First-principles data

Calculations on hexagonal Zr6MnBi2 [P-62m, No. 189] with r2SCAN meta-GGA yield a volume of 23 A^3/atom.
With HSE06 hybrid DFT, we obtain for rhombohedral Ta2WMo2O14 [R-3m, No. 166] a computed electronic band gap of 3.2 eV.
Calculations on triclinic BiMg3Al5Te9 [P1, No. 1] with r²SCAN+rVV10 yield a volume of 32 A^3/atom.
Calculations on triclinic TiTaSb3S4 [P1, No. 1] with r²SCAN+D4 yield a shear modulus of elasticity of 16 GPa and an E of 41 GPa.
With r2SCAN meta-GGA, we obtain for TiW2O6 [P21/c] a computed electronic band gap of 0.3 eV.
With r2SCAN meta-GGA, we obtain for rhombohedral Hf3Zr3Mo4N6S8Br4F2 [R3, No. 146] an incompressibility of 34 GPa.
Calculations on monoclinic KSc5Hf2Se12 [C2/m, No. 12] with r²SCAN+rVV10 yield a shear modulus of elasticity of 22 GPa and an E of 53 GPa.
With r2SCAN meta-GGA, we obtain for rhombohedral CaSmAlSiO6 [R3, No. 146] a volume of 10 A^3/atom.
Calculations on trigonal Sr2Ca2Ru2O9 [P321, No. 150] with HSE06 hybrid DFT yield a largest atomic magnetic moment of 1.47 μ_B, a magnetization of 0.00 T and an energy of the lowest non-ferromagnetic order relative to the ferromagnetic state of -12 meV per magnetic atom.
With r2SCAN meta-GGA, we obtain for orthorhombic BaPbBiSbO6 [Pmn21, No. 31] a formation energy of -1.8 eV per atom.
With r2SCAN meta-GGA, we obtain for tetragonal ScPt5Ge [P4/mmm, No. 123] a volumetric mass density of 16.09 g/cm3, an energy relative to competing phases of -36 meV per atom, an E_coh per atom of 6.04 eV per atom and a total DOS at the Fermi energy of 0.29 per eV per atom.
Calculations on orthorhombic Zn2PN3 [Cmc21, No. 36] with r²SCANh yield a computed electronic band gap of 4.0 eV. In experiments on it, the band gap is 3.7 eV (powder, diffuse reflectance).
With r2SCAN meta-GGA, we obtain for rhombohedral K2Ba7Al12O24Te [R3m, No. 160] a net spin moment of 0.0 μB per atom.
Calculations on Eu6Cl3F11 [Pm] with r2SCAN meta-GGA (remark: the magnetic order is undecided) yield a net spin moment of 2.0 μB per atom.
With r2SCAN meta-GGA, we obtain for trigonal Pt7Cu2 [P-31m, No. 162] a net spin moment of 0.0 μB per atom.
With r²SCAN+rVV10, we obtain for orthorhombic RbSm2CuS4 [Cmcm, No. 63] a volumetric mass density of 4.98 g/cm3 and an energy relative to competing phases of -22 meV per atom.